DFT results

At the r2SCAN level, NaHf5N6 (C2/m, monoclinic) shows a cell volume per atom of 11.6 A^3/atom.

In experiments on SnSe2 (P-3m1), the volume is 25.73 Å³/atom (diffraction). According to r²SCAN+rVV10, 1T-stannic selenide (P-3m1, trigonal) has a cell volume per atom of 26.3 A^3/atom.

At the HSE06 level, NaLaScSbO6 (Pc, monoclinic) shows a cell volume per atom of 12.5 A^3/atom.

According to optB86b-vdW, SrPb3S4 (R-3m, rhombohedral) has a cell volume per atom of 26.7 A^3/atom.

According to r²SCANh, NaAg7Rh8S16 (Cm) has a cell volume per atom of 19.3 A^3/atom.

According to r2SCAN, CaCu9Ga2 (I41/amd, tetragonal) has a cell volume per atom of 13.8 A^3/atom.

According to r²SCAN+rVV10, CuMg2InSe4 (I-42m, tetragonal) has a cell volume per atom of 25.1 A^3/atom.

According to r²SCAN+rVV10, Ti3NiZn2 (P4mm, tetragonal) has a cell volume per atom of 14.5 A^3/atom.

According to r²SCANh, YMg16In7P8N32 (Cm, monoclinic) has a cell volume per atom of 11.9 A^3/atom.

At the r²SCAN+rVV10 level, Pb2TeCl2 (Pnma, orthorhombic) shows a cell volume per atom of 31.4 A^3/atom.

Experimentally, ZnS (P63mc) has a volume of 19.76 Å³/atom (10-layer polytype, diffraction). At the r2SCAN level, 10H-zinc monosulfide shows a cell volume per atom of 19.6 A^3/atom.

At the PBEsol level, Y2Si (Cmcm, orthorhombic) shows a cell volume per atom of 24.9 A^3/atom.

When Pb2SiSe4 (P21/c) is measured, the volume is 27.97 Å³/atom (diffraction). According to r2SCAN, Pb2SiSe4 (P21/c) has a cell volume per atom of 29.9 A^3/atom.

Measurements on La5Si3 (I4/mcm) find a volume of 28.05 Å³/atom (diffraction). At the r2SCAN level, La5Si3 (C2/m, monoclinic) shows a cell volume per atom of 29.6 A^3/atom.

According to r2SCAN, La3InO6 (Cmc21, orthorhombic) has a cell volume per atom of 16.4 A^3/atom.

Experimentally, Mo2SbS2 (P21/m) has a volume of 18.68 Å³/atom (diffraction). According to r2SCAN, Mo2SbS2 (C2/m, monoclinic) has a cell volume per atom of 21.2 A^3/atom.

Measurements on Ce2Mn3Cu9P7 (P-6) find a volume of 14.88 Å³/atom (173 K, diffraction). At the r2SCAN level, Ce2Mn3Cu9P7 (P-6, hexagonal) shows a cell volume per atom of 14.6 A^3/atom.

At the r2SCAN level, Ca6Ag2Al (Immm, orthorhombic) shows a cell volume per atom of 31.1 A^3/atom.

According to r2SCAN, Pd3Te2 (Cmcm) has a cell volume per atom of 19.8 A^3/atom.

At the r2SCAN level, ErZnAsO (P4/nmm) shows a cell volume per atom of 16.8 A^3/atom.

According to HSE06, Li2GeTeO6 (R3, rhombohedral) has a cell volume per atom of 10.4 A^3/atom.

According to r2SCAN, CuHg2AlTe4 (Pmn21, orthorhombic) has a cell volume per atom of 31.1 A^3/atom.

According to r²SCAN+rVV10, InSiTe3 (P63/mcm, hexagonal) has a cell volume per atom of 34.6 A^3/atom.

At the r²SCAN+rVV10 level, PrCd2Sb (P4/mmm, tetragonal) shows a cell volume per atom of 25.6 A^3/atom.